Computed values

Formula	Symmetry	System	Functional	Remark	Result	expt.
CuBiO2	P2_1/m	-	rev-vdW-DF2	-	polycrystalline transverse sound velocity 1.646 km s⁻¹; θ_D^el 216.2 K	-
AgCu3Zn4	P4/mmm	-	DFT-PBEsol	-	bulk elastic modulus 130 GPa	-
C7F5N	Pc	-	r2SCAN+D3(BJ)	doubtful	average electron effective mass 5.63 m0	-
ReSTe	F-43m	+3% biaxial strain in the (111) plane	revM06	doubtful: the step to a band edge, which was taken from another method's bands, may not hold here	calculated lowest direct band-gap energy E_dir 1.983 eV	-
ZrTe5	Cmcm	-	rVV10	-	Voigt–Reuss–Hill shear modulus 8.38 GPa; polycrystalline Young's modulus (Hill) 22.58 GPa; Hill-averaged Poisson ratio 0.348	Young's modulus 110 GPa (orthorhombic, single crystal, 298 K, approximate value, flexural, vibrating reed)
YSc4GaN6	P2/m	-	mBJ	-	calculated band gap 1.31 eV	-
NiAg4	Immm	lattice fixed to that of AuAg4	r2SCAN+rVV10	-	calculated band gap 0.00 eV	-
Sn5ZnSe3Te3	P3m1	on the lattice of Cd5ZnSe3Te3	DFT (r2SCAN)	-	calculated band gap 0.00 eV	-
ScSbSe3	-	2D sheet, under an in-plane biaxial strain of +0.8%	DFT (LDA)	-	average electron effective mass 0.19 m0	-
LaNiRuAl2	P4/nmm	-	DFT (r2SCAN)	-	density of electronic states g(E) within roughly 0.2 eV on either side of the Fermi level 0.700 states/eV per atom	-
UFe6Ge6	P6/mmm	-	rVV10	doubtful	cell volume per atom 14.5 Å^3/atom	-
CaSn2Bi2	R-3m	-3% biaxial strain in the (10-10) plane, other dimensions held	hybrid DFT (HSE06)	-	density of electronic states g(E) within roughly 0.2 eV on either side of the Fermi level 0.061 states/eV per atom; E(ε) − E(0) 17.26 meV/atom; ⟨σ_∥⟩ (tension positive) -3.088 GPa	-
TiPo	P63/mmc	-	r2SCAN+SOC	-	cell volume per atom 23.6 Å^3/atom	volume 22.66 Å³/atom (diffraction)
Co2PtNi	Amm2	(100) biaxial strain, ε_∥ = -4.5%, ε_⊥ = 0	DFT (r2SCAN)	-	magnetic moment per atom 1.22 μ_B/atom	-
CdGeAs2	Amm2	-	hybrid DFT (HSE06)	-	density of electronic states g(E) within roughly 0.4 eV on either side of the Fermi level 0.190 states/eV per atom	-
PbTiGeO5	C2/c	pressurized to 16 GPa	DFT (LDA)	-	calculated band gap 1.56 eV	-
Zr3InN	Pm-3m	-	AM05	-	cell volume per atom 18.0 Å^3/atom	-
SO2	Aea2	-	DFT (LDA)	-	calculated lowest direct band-gap energy E_dir 3.243 eV	-
Fe2Co2Pd3	R3m	biaxially strained by +0.8% in the (0001) plane	MACE-MPA-0 (machine-learned potential)	-	E(ε) − E(0) 1.445 meV/atom; ⟨σ_∥⟩ (tension positive) 2.110 GPa	-
C5H3I2N	Fmm2	-	DFT (LDA)	-	calculated band gap 3.27 eV	-
Ni6ZnGe	P-6m2	-	DFT-PBEsol	-	E_form -0.23 eV atom⁻¹	-
W5Mn3	I4/mmm	-	DFT (r2SCAN)	doubtful	Voigt–Reuss–Hill shear modulus 83.18 GPa; polycrystalline Young's modulus (Hill) 222.1 GPa; elastic stiffness coefficient c11 335.5 GPa; elastic stiffness coefficient c12 149.5 GPa; elastic stiffness coefficient c13 183.9 GPa; elastic stiffness coefficient c33 316.9 GPa	-
Ag4SnBi	F-43m	-	DFT-PBEsol	-	bulk elastic modulus 87 GPa	-
GeTiSe3	R-3	-	rev-vdW-DF2	-	density of electronic states g(E) within roughly 0.2 eV on either side of the Fermi level 0.587 states/eV per atom	-